1. GaAlBP3 (Imm2), on the lattice of GaAlBAs3: DFT (LDA) calculated band gap 1.0 eV
2. ScCuSe2 (P-3m1): DFT-HSE06 calculated band gap 1.1 eV
3. SrCaNI (No. 166): DFT (LDA) calculated band gap 2.1 eV
4. BeCd4Se5 (beryllium cadmium selenide) (No. 82), under an applied pressure of 2 GPa: DFT-PBEsol calculated band gap 1.0 eV
5. silver aluminum selenide (No. 156), ε_[1-100] = -0.75%, uniaxial: evGW0@r2SCAN calculated band gap 2.1 eV; vs measured: unstrained AgAlSe2 (chalcopyrite, I-42d): band gap 2.55 eV
6. Tl4I3Cl (Cm): rVV10 calculated band gap 1.7 eV
7. intermetallic HfAg5 (No. 189): DFT-HSE06 calculated band gap 0.0 eV
8. BaGaN (barium gallium nitride) (No. 129), lattice parameters set to SrGaN values: DFT-r2SCAN calculated band gap 0.0 eV
9. SrMg3O4 (Cmmm): DFT-HSE06 calculated band gap 4.8 eV
10. SrZnO2 (Cmcm), on the lattice of BaZnO2: vdW-DF3-opt1 calculated band gap 1.6 eV; vs measured: SrZnO2 (Pnma): band gap 3.95 eV (nanostructure, optical absorption edge)
11. Ga4Se3S5 (No. 1), biaxially strained by +1.2% in the (001) plane: mTASK calculated band gap 2.1 eV
12. RbCsY2Se4 (P-6m2): TM calculated band gap 1.9 eV